In experiments on CuIn0.5Ga0.5Te2 (alloy, I-42d), the band gap is 1.27 eV (film, optical absorption). We ran HSE06 hybrid DFT on ordered CuIn0.5Ga0.5Te2 (I-4) and found that its computed min. direct gap is 1.22 eV.

We ran HSE06 hybrid DFT on Cu2HgIn2S5 (Cm) and found that its computed min. direct gap is 0.78 eV.

We ran HSE06 hybrid DFT on Ge2SiSe6 (C2/c) and found that its computed min. direct gap is 1.99 eV and its computed band gap with SOC is 1.99 eV.

When Sr2Sb2O5 (P21/m) is calculated with HSE06 hybrid DFT, the computed min. direct gap is 3.28 eV, the computed band gap with SOC is 3.13 eV, the calculated density is 4.96 g/cm³ and the energy relative to competing phases is -57 meV per atom.

We ran HSE06 hybrid DFT on Pd3SnP16F48 (R3m) and found that its computed min. direct gap is 1.64 eV and its computed band gap with SOC is 1.43 eV.

When K3SbSe3 (P213) is calculated with HSE06 hybrid DFT, the computed min. direct gap is 3.14 eV.

When Ruddlesden-Popper Sr2ZrO4 is calculated with HSE06 hybrid DFT, the computed min. direct gap is 4.95 eV and the computed band gap with SOC is 4.73 eV.

When sulvanite-type Cu3TaSe4 (P-43m) is calculated with HSE06 hybrid DFT, the computed min. direct gap is 2.99 eV.

When KBaBiO4 (P4/nmm) is calculated with HSE06 hybrid DFT, the computed min. direct gap is 2.69 eV.

When BaSn2S3 (P21/m) is calculated with r2SCAN+rVV10, the computed min. direct gap is 1.53 eV.

When Sr3GeO5 (I4cm) is calculated with r2SCANh, the computed min. direct gap is 4.37 eV, the computed band gap with SOC is 4.37 eV, the calculated density is 5.21 g/cm³ and the energy relative to competing phases is 24 meV per atom.

When PbYF5 (C2/c) is calculated with HSE06 hybrid DFT, the computed min. direct gap is 6.78 eV.

We ran HSE06 hybrid DFT on Dy2OS2 (Pnma) (remark: 4f levels left out) and found that its computed min. direct gap is 3.14 eV and its computed band gap with SOC is 3.12 eV.

When CsPr2Ag3Te5 (Cmcm) is calculated with HSE06 hybrid DFT (remark: 4f levels left out), the computed min. direct gap is 1.74 eV and the computed band gap with SOC is 1.35 eV.

We ran HSE06 hybrid DFT on Mg5CdS6 (C2/m) and found that its computed min. direct gap is 3.07 eV.

We ran HSE06 hybrid DFT on hexagonal Pr(OH)3 (remark: 4f levels left out) and found that its computed min. direct gap is 5.41 eV and its computed band gap with SOC is 5.40 eV.

We ran HSE06 hybrid DFT on Si3P4 (I-42m) and found that its computed min. direct gap is 1.29 eV.

We ran HSE06 hybrid DFT on Ag2ZnGeTe2Se2 (C2) and found that its computed min. direct gap is 0.60 eV and its computed band gap with SOC is 0.46 eV.

We ran HSE06 hybrid DFT on SrLaTa2O3N3 (P1) and found that its computed min. direct gap is 2.06 eV and its computed band gap with SOC is 2.02 eV.

We ran HSE06 hybrid DFT on K2DyCl5 (Pnma) (remark: 4f levels left out) and found that its computed min. direct gap is 6.47 eV.

We ran HSE06 hybrid DFT on TiGe2O6 (C2/c) and found that its computed min. direct gap is 5.21 eV.

When Zn4BeS5 (I-4m2) is calculated with HSE06 hybrid DFT, the computed min. direct gap is 3.76 eV.

We ran HSE06 hybrid DFT on MgTa2O4 (Pnnm) and found that its computed min. direct gap is 2.55 eV.

When ZnGeC8O8N12H20Cl4 (P-1) is calculated with HSE06+D3, the computed min. direct gap is 5.23 eV, the computed band gap with SOC is 5.22 eV, the calculated density is 2.02 g/cm³ and the energy relative to competing phases is 56 meV per atom.

When Sc2Ge2O7 (Fd-3m) is calculated with HSE06 hybrid DFT, the computed min. direct gap is 5.74 eV.

When CaMnSi2O6 (C2/c) is calculated with HSE06 hybrid DFT, the computed min. direct gap is 4.85 eV.

We ran HSE06 hybrid DFT on Ca2WO5 (P21/c) and found that its computed min. direct gap is 4.37 eV, its computed band gap with SOC is 4.31 eV, its calculated density is 5.55 g/cm³ and its energy relative to competing phases is 49 meV per atom.

We ran DFT (PBEsol) on CaCuAs2O7 (P21/c) and found that its computed min. direct gap is 0.98 eV.

We ran r2SCAN0 on Ba3YMg8(PO4)8 (P-3) and found that its computed min. direct gap is 1.78 eV, its calculated density is 3.33 g/cm³ and its energy relative to competing phases is 74 meV per atom.

When AgCuZnGeTe4 (I-4) is calculated with r2SCANh, the computed min. direct gap is 0.39 eV, the calculated density is 5.92 g/cm³ and the energy relative to competing phases is 21 meV per atom.

When Ta2SbO6F (Imma) is calculated with HSE06 hybrid DFT, the computed min. direct gap is 3.56 eV and the computed band gap with SOC is 3.28 eV.

We ran HSE06 hybrid DFT on MgGaF5 (P-1) and found that its computed min. direct gap is 7.98 eV.